Computed values

monoclinic ordered RuGe0.5Si0.5 (space group P21), +1.5% biaxial strain in (001), no Poisson relaxation by HSE06@PBE (remark: doubtful: the step to a band edge, which was taken from another method's bands, may not hold here) => calculated energy gap 0.19 eV [measured: unstrained RuGe0.5Si0.5 (alloy, P213): band gap = 0.2 eV (electrical transport)]
tetragonal CuO4Sn3 (space group P4mm), external pressure of 6 GPa by rev-vdW-DF2 => calculated energy gap 0.00 eV
rhombohedral ordered Sn0.4Ge0.2Si0.4 (space group R3m) by PET-MAD-S 1.6 (machine-learned potential) => C44 27.18 GPa, ν (Hill average) 0.283, Vickers hardness predicted by an empirical model 4.511 GPa, aggregate compressional wave velocity VP 4.638 km s⁻¹, isotropic aggregate VS 2.549 km s⁻¹, elastic Debye temperature θD 283.9 K
YScInN3 (space group P3m1), +4.5% shear strain between [11-20] and [1-100] by PET-OMat-S (machine-learned potential) => E(ε) − E(0) 8.983 meV per atom, τ_shear 4.876 GPa
monoclinic ordered In0.25Ga0.25Sc0.5N (space group Pm) by r2SCAN => mean atomic volume 13.9 Å³/atom
Cs2LiSbI6 (space group Fm-3m) by HSE06 => calculated energy gap 2.23 eV
cubic ordered Sr0.5Ca0.5ZrO3 (space group Fm-3m) by AM05 (remark: doubtful: it includes the strain energy of another functional's geometry) => E_f -3.30 eV/atom
cubic zirconia (space group Fm-3m) by HSEsol => calculated energy gap 4.96 eV [measured: band gap = 5.8 eV (cubic fluorite, indirect)]
tetragonal HfNbO6Sr2 (space group P4/mmm) by SevenNet-0 (machine-learned potential) => G_Hill 71.96 GPa, aggregate Young's modulus Y (VRH) 187.9 GPa
monoclinic Al12MnPb16 (space group Cm) by PBE => unit cell dimension a 11.70 Å, cell parameter along the b axis 14.66 Å, lattice parameter c 9.689 Å, β angle of the conventional unit cell 114.1 degrees
cubic copper(II) chloride (space group Fm-3m) by PBE+D3(BJ) => density of states N(E) averaged over approximately EF ± 0.2 eV 1.562 states/eV per atom, mean magnitude of the group velocity on the Fermi surface 1.708 10⁵ m/s, energy difference ΔE with respect to the P21/c phase 395.3 meV per atom
tetragonal O2SnZn (space group P4mm), external pressure of 2 GPa by B3LYP => calculated lowest direct bandgap 2.925 eV
MgCdZnTe3 (space group P3m1) by r2SCAN => calculated energy gap 1.54 eV
rock-salt LaAs (space group Fm-3m) by PET-OMAD-S (machine-learned potential) => mean atomic volume 28.9 Å³/atom [measured: volume = 29.09 Å³/atom (diffraction)]
orthorhombic S4SnZr (space group Imma) by PBE => average electron effective mass 0.21 m_e
hexagonal NaNbSSe (space group P-6m2), uniaxial strain ∥ [0001]: -0.75% by LDA => average electron effective mass 0.51 m_e
gallium(II) sulfide, two-dimensional (2D) nanosheet, ε_biax = +2.4% in plane by PBE => CBM depth below vacuum 4.47 eV
BiGeScSe4, two-dimensional (2D) nanosheet by GLLB-SC => harmonic average of the effective mass of holes over crystal directions 0.495 m_e
orthorhombic Ge2PdPt5Si (space group Amm2) by PBE => mean atomic volume 15.5 Å³/atom
NaMo6Se8 (space group R-3) by PBEsol => mean atomic volume 20.2 Å³/atom [measured: volume = 20.66 Å³/atom (300 K, diffraction)]
LiInBr4 (space group Cmmm) by GW (G0W0 from PBE) => calculated lowest direct bandgap 3.136 eV
rhombohedral C2TiV (space group R-3m), -2% (11-20) biaxial strain by PBE => mean atomic volume 9.3 Å³/atom
monoclinic tungsten trioxide (space group P21/c), applied [010]–[100] shear of +3.6% by PBEsol (remark: doubtful: the cells may differ in a second way, such as a distortion that only some of them made, so their differences needn't come from the stated change) => harmonic average of the effective mass of holes over crystal directions 1.787 m_e, E(ε) − E(0) 4.702 meV per atom, τ_shear 2.083 GPa
tetragonal stannous fluoride by PBEsol (remark: without LO-TO splitting) => highest optical phonon frequency at Γ 414 cm⁻¹
monoclinic Ge4Ni7PdSi4 (space group Pm), +2.25% (001) biaxial strain by r2SCAN => mean atomic volume 13.2 Å³/atom
tetragonal ordered Zr0.5Hf0.5O2 (space group I-4m2), +3% biaxial strain in (001), no Poisson relaxation by PBEsol => total (electronic + ionic) dielectric constant 18.9 [measured: Zr0.5Hf0.5O2 (alloy, mixed orthorhombic/tetragonal): static permittivity = 36 (298 K, 10 nm ALD film, oxygen-rich (10 s ozone dose), 1 kHz, zero bias, small-signal capacitance)]
rhombohedral CPbSiTe (space group R3m) by rVV10 (remark: doubtful: the gap is so narrow that the bands may be crossed or inverted) => calculated lowest direct bandgap 0.435 eV
tetragonal AgIO4 (space group I-42m), +1.6% (001) biaxial strain by PBE+D3(BJ) => mean atomic volume 16.6 Å³/atom [measured: unstrained AgIO4 (I41/a): volume = 14.51 Å³/atom (diffraction)]
TiV (space group Cmmm) by PBE => mean atomic volume 15.2 Å³/atom
S8Sn3V, two-dimensional (2D) nanosheet, ε_biax = +3% in plane by RPBE (remark: doubtful: the cells may be in different spin or electronic states, so their differences needn't come from the stated change) => magnetization M 0.08 μB per atom
tetragonal BiBrCl5Cs2In (space group I4mm), under uniaxial strain of -2.25% in the [001] direction, other dimensions fixed by PBE0@PBE => calculated energy gap 2.34 eV
orthorhombic O4TiV (space group Pmc21) by r2SCAN => density of states N(E) averaged over approximately EF ± 0.4 eV 0.125 states/eV per atom, degree of spin polarisation around EF 98.22 %, maximum spin magnetic moment on a single atom 1.056 μB